{"compound": "D022 VAl3", "space_group": "I4/mmm, no. 139", "lab value": "a = 3.78, c = 8.322 Å (tetragonal)", "method": "r2SCAN", "lattice parameter a [angstrom]": 3.747, "c-axis length [angstrom]": 8.254}
{"compound": "CsB3O5", "space_group": "P212121, no. 19", "system": "structure relaxed at the r²SCAN level", "lab value": "optical gap 7.42 eV (absorption edge)", "method": "LC-ωPBE", "calculated VBM–CBM gap [eV]": 12.8}
{"compound": "half-Heusler YNiSb", "method": "optB86b-vdW", "ΔEf [eV atom⁻¹]": -0.9}
{"compound": "molybdite (MoO3)", "method": "revPBE", "remark": "it relaxed far from the starting structure; the highest of several in any direction", "LO(Γ) frequency [cm⁻¹]": 1017}
{"compound": "MAX-phase Ti2GeC", "lab value": "Debye temperature 625 K (211 MAX phase, calorimetric)", "method": "r²SCAN+D3", "longitudinal sound velocity [km s⁻¹]": 7.63, "vT [km s⁻¹]": 4.57, "ΘD [K]": 638}
{"compound": "Ni31Si12", "space_group": "P321", "lab value": "formation enthalpy -1850 kJ/mol, or -0.4459 eV/atom", "method": "vdW-DF2", "ΔEf [eV atom⁻¹]": -0.3}
{"compound": "uranium arsenide (UAs2)", "space_group": "P4/nmm, no. 129", "lab value": "formation enthalpy -252 kJ/mol (298 K)", "method": "r²SCAN+rVV10, corrected for spin-orbit coupling", "ΔEf [eV atom⁻¹]": -0.9}
{"compound": "B1 RbH", "lab value": "a = 6.037 Å (X-ray diffraction)", "method": "optB86b-vdW", "lattice parameter a [angstrom]": 5.946}
{"compound": "BeTe", "space_group": "F-43m", "lab value": "band gap 2.8 eV (zinc blende, 300 K, indirect, optical reflection)", "method": "LDA", "calculated VBM–CBM gap [eV]": 1.8}
{"compound": "yttrium gold germanide (YAuGe)", "space_group": "P63mc, no. 186", "lab value": "a = 4.406, c = 7.301 Å (single crystal, 295 K, single-crystal X-ray diffraction)", "method": "revTPSS", "lattice parameter a [angstrom]": 4.424, "c-axis length [angstrom]": 7.231}
{"compound": "intermetallic YFe3", "space_group": "R-3m, no. 166", "lab value": "ordered moment 1.77 μB (polycrystal, for Fe, 2 K, mean over Fe sites)", "method": "HSEsol", "spin moment per Y atom [μB]": 0.62, "spin moment per Fe atom [μB]": 3.08}
{"compound": "zincblende HgSe", "space_group": "F-43m, no. 216", "lab value": "C44 22.7 GPa (ultrasonic wave velocities)", "method": "r2SCAN", "C33 [GPa]": 59.4, "C44 [GPa]": 21.1, "C66 [GPa]": 21.1}
{"compound": "cuprostibite (Cu2Sb)", "lab value": "a = 4, c = 6.092 Å (tetragonal)", "method": "PBE0", "lattice parameter a [angstrom]": 3.997, "c-axis length [angstrom]": 6.161}
{"compound": "potassium red bronze (KMo3O9)", "method": "PBEsol", "magnetization M [μB per atom]": 0.0}
{"compound": "potassium sodium tin selenide (K3NaSn3Se8)", "space_group": "P4/nbm, no. 125", "system": "based on the r²SCAN-rVV10 crystal structure", "lab value": "K3NaSn3Se8 (tetragonal): band gap 2.2 eV", "method": "r²SCAN0", "calculated VBM–CBM gap [eV]": 3.3}
{"compound": "intermetallic Ni2HfGa", "space_group": "Fm-3m, no. 225", "method": "MACE-MPA-0 (a learned potential that was trained on PBE), at its own relaxed structure and not DFT's", "ΔEf [eV atom⁻¹]": -0.6}
{"compound": "CsCl-type TlBr", "space_group": "Pm-3m", "lab value": "bulk modulus 22.4 GPa (CsCl type, 300 K, adiabatic)", "method": "vdW-DF3-opt2", "bulk modulus B0 [GPa]": 26}
{"compound": "uranium ruthenium silicide (URu2Si2)", "space_group": "I4/mmm, no. 139", "lab value": "a = 4.12, c = 9.5 Å (tetragonal)", "method": "MS2", "lattice parameter a [angstrom]": 4.124, "c-axis length [angstrom]": 9.458}
{"compound": "γ-Si3N4", "space_group": "Fd-3m", "system": "on the r2SCAN structure", "lab value": "band gap 4.8 eV (c (cubic))", "method": "G0W0 from PBE", "calculated minimum direct band gap [eV]": 5.26}
{"compound": "Ti4Ni2O", "space_group": "Fd-3m", "method": "BEEF-vdW", "spin moment per Ti atom [μB]": 0.17, "spin moment per Ni atom [μB]": 0.09}
{"compound": "tetragonal BiOI", "space_group": "P4/nmm, no. 129", "system": "based on the r²SCAN-rVV10 crystal structure", "lab value": "smallest direct gap 1.94 eV (298 K, optical absorption)", "method": "LAK", "calculated minimum direct band gap [eV]": 2.38}
{"compound": "manganese zinc arsenide (Mn2ZnAs2)", "space_group": "P-3m1, no. 164", "lab value": "a = 4.099, c = 6.572 Å (diffraction)", "method": "vdW-DF3-opt2", "lattice parameter a [angstrom]": 3.894, "c-axis length [angstrom]": 6.633}
{"compound": "hydrophilite (CaCl2)", "lab value": "a = 6.261, b = 6.429, c = 4.167 Å (298 K, X-ray powder diffraction, on the paper's own axes)", "method": "r²SCAN0", "lattice parameter a [angstrom]": 6.249, "b [angstrom]": 6.491, "c-axis length [angstrom]": 4.155}
{"compound": "full-Heusler Rh2MnSn", "method": "BLYP", "ΔEf [eV atom⁻¹]": -0.3}